Sc4In3YN8 in Pm / r²SCAN / atomic volume 12 A^3/atom
C3 Ge2 in R-3m, at 4.5 GPa / LDA / atomic volume 10 A^3/atom
Ba2 Nb1 O6 Ti1 in P4/mmm, +2% biaxial strain in the (110) plane / PBEsol / atomic volume 14 A^3/atom
Ge5 Sn3 in P3m1 / PBE / atomic volume 28 A^3/atom
lithium bismuthate in R-3 / SevenNet-0 (machine-learned potential) / atomic volume 13 A^3/atom
RuCoNiAl6 in P3m1 / PBEsol / atomic volume 15 A^3/atom
O4 Si1 Sn1 in C2, +3% biaxial strain in the (010) plane / LDA / atomic volume 18 A^3/atom
Ag3Ga3Sn2 in Pmm2 / PET-OMat-S (machine-learned potential) / atomic volume 21 A^3/atom
Nb1 Ni9 Zn2 in P4/mmm / PBEsol / atomic volume 11 A^3/atom
tungsten mononitride in P63mc / SevenNet-l3i5 (machine-learned potential) / atomic volume 12 A^3/atom [expt.: WN (P-6m2): volume = 10.23 Å³/atom (diffraction)]
Al2 B3 N4 P1 in Imm2 / MACE-MPA-0+D3(BJ) (machine-learned potential) / atomic volume 9 A^3/atom
Mo3 Nb1 W2 in C2/m, +1.6% biaxial strain in the (001) plane / PET-MAD-S 1.6 (machine-learned potential) / atomic volume 16 A^3/atom
Nb1 Ta1 in Cmmm / LAK / atomic volume 19 A^3/atom
Cd1 Hg1 S1 Te1 in R3m / MACE-MPA-0 (machine-learned potential) / atomic volume 32 A^3/atom
Ge2 Si1 Sn1 in Cm, +3% uniaxial strain along [100] / PBE / atomic volume 26 A^3/atom
antifluorite lithium telluride in Fm-3m / PBE / atomic volume 23 A^3/atom [expt.: volume = 22.93 Å³/atom (diffraction)]